Simulation summary

Task: estimate the HISS result for tetragonal O4SbY [#88].
Answer: calculated VBM–CBM gap 5.8 eV

Q: What does optPBE-vdW give for monoclinic As4CdZn [#10]?
A: The N(E) within ~0.4 eV of EF is 0.368 states/eV per atom, the maximum zone-centre phonon frequency ω_max of the modelled cell is 190.4 cm^-1 and the enthalpy of mixing ΔH_mix from the P-3m1 end members CdAs2 and ZnAs2 is 10.82 meV/atom.

Q: What does G0W0+BSE give for orthorhombic CdCl4Na2 [#65]?
A: The binding energy Eb of the lowest-energy direct exciton is 1.360 eV, the photon energy of the first optically allowed exciton resonance is 6.152 eV and the real part of the complex refractive index at 589 nm with excitonic effects is 1.671.

Task: estimate the PET-OMAD-S (machine-learned potential) result for tetragonal BiCa2MgN [#123].
Answer: C44 65.13 GPa, Poisson's ratio from the Hill-averaged bulk and shear moduli 0.183, longitudinal wave velocity of the polycrystalline aggregate 5.001 km s⁻¹, vt (polycrystal) 3.115 km s⁻¹ and elastic Debye temperature θD 371.7 K

Q: What does RPA@r2SCAN give for tetragonal Al2PtRh [#119]?
A: The ΔEf is -0.9 eV atom⁻¹.

Task: estimate the RPA@r2SCAN result for Rh2InSn [P4/mmm].
Answer: ΔEf -0.5 eV atom⁻¹

Task: estimate the MACE-MPA-0 (machine-learned potential) result for tetragonal MgPt2SrTa [#119].
Answer: V/N 22 Å³/atom

Q: What does HSE06 hybrid DFT give for rhombohedral Mo2SSeTe2 [#160]?
A: The calculated VBM–CBM gap is 0.9 eV.

Task: estimate the DFT (PBEsol) result for cubic Cu5Y [#216].
Answer: V/N 14 Å³/atom
In the lab, Cu5Y (P6/mmm) shows a volume of 14.76 Å³/atom (diffraction).

Q: What does MACE-MPA-0 (machine-learned potential) give for AlIn2GaPSb3 [Pm]?
A: The K0 is 46 GPa.

Q: What does MS2 give for CuAlTe2 [I-42d] (remark: doubtful: it includes the strain energy of another functional's geometry)?
A: The ΔEf is -0.4 eV atom⁻¹.

Q: What does PBEsol+DMFT give for rock-salt TiC [Fm-3m]?
A: The largest persistent d-electron local moment in the paramagnet is 0.000 Bohr magnetons, the instantaneous d-shell moment (maximum over sites) is 1.484 Bohr magnetons and the quasiparticle mass enhancement is 1.037.

Task: estimate the r2SCAN meta-GGA result for Sr3V2O8 [R-3m] (+3% biaxial strain in the (10-10) plane).
Answer: strain component in the direction normal to (10-10) -2.783 %

Task: estimate the r2SCAN meta-GGA result for trigonal Cl6KMgRh [#149].
Answer: ΔEf -1.6 eV atom⁻¹

Q: What does DFT-LDA give for monoclinic C3Mg2 [#12] (remark: without LO-TO splitting)?
A: The ω_max(Γ) is 1752 cm^-1.

Q: What does DFT (PBEsol) give for orthorhombic BaCa2S3 [#71]?
A: The direction-averaged hole mass mh (harmonic mean) is 0.691 m_0, the G_Hill is 24.56 GPa, the Young's modulus (Voigt–Reuss–Hill average) is 62.88 GPa, the Poisson's ratio from the Hill-averaged bulk and shear moduli is 0.280 and the longitudinal wave velocity of the polycrystalline aggregate is 4.958 km s⁻¹.